DFT results

- Be4TeO7 in F-43m: PBEsol+D3 calculated smallest direct gap 1.286 eV
- NbNi₂Cu in P4/mmm, on the lattice of NbIr2Cu: MGGAC density of states within about 0.2 eV of the Fermi level 1.144 states/eV per atom, mean Fermi velocity 1.909 10⁵ m/s, spin polarisation near the Fermi level 76.56 %, largest spin moment on one atom 0.611 μB
- CdIn₂SiAs₃P in Cm: mBEEF (remark: doubtful: it includes the strain energy of another functional's geometry) energy of formation -0.26 eV/atom
- α-FeSi₂, +2% uniaxial strain along [001]: r²SCAN mean transverse strain -0.428 %
- HfRh₂Pd in P4/mmm: GGA-PBEsol lowest optical phonon at the zone centre (negative if imaginary) 132.0 cm⁻¹, resistivity from phonons at 300 K (in the basal plane) 12.41 μΩ cm, resistivity from phonons at 300 K (along c) 12.73 μΩ cm, electron-phonon coupling constant λ 0.298, electrons' mean free path at 300 K 7.699 nm
- MgCdZn2Se4 in Pmm2: r²SCAN energy of formation -0.97 eV/atom
- ordered Mg₀.₅Zn₀.₅Se in Pna2₁: r²SCAN mean electron mass 0.18 m_e
- GaAl₅P₆ in P4̄m2, at 1 GPa: GGA-PBEsol volume 20.2 Å³/atom
- InGa₄As₂Sb₃ in R3m, +0.75% uniaxial strain along [0001]: GGA-PBEsol volume 27.4 Å³/atom
- ilmenite TiNiO₃ in R3̄: MACE-MPA-0 (machine-learned potential) (remark: not the ground state; without LO-TO splitting) top optical phonon 676 cm-1; vs lab value: highest zone-centre phonon = 705 cm⁻¹ (powder, Raman spectroscopy)
- MAX-phase Mo₂GaC: PET-OMat-S (machine-learned potential) lowest optical phonon at the zone centre (negative if imaginary) 74.82 cm⁻¹
- Y₅Ge in C2/m: GGA-PBEsol volume 29.2 Å³/atom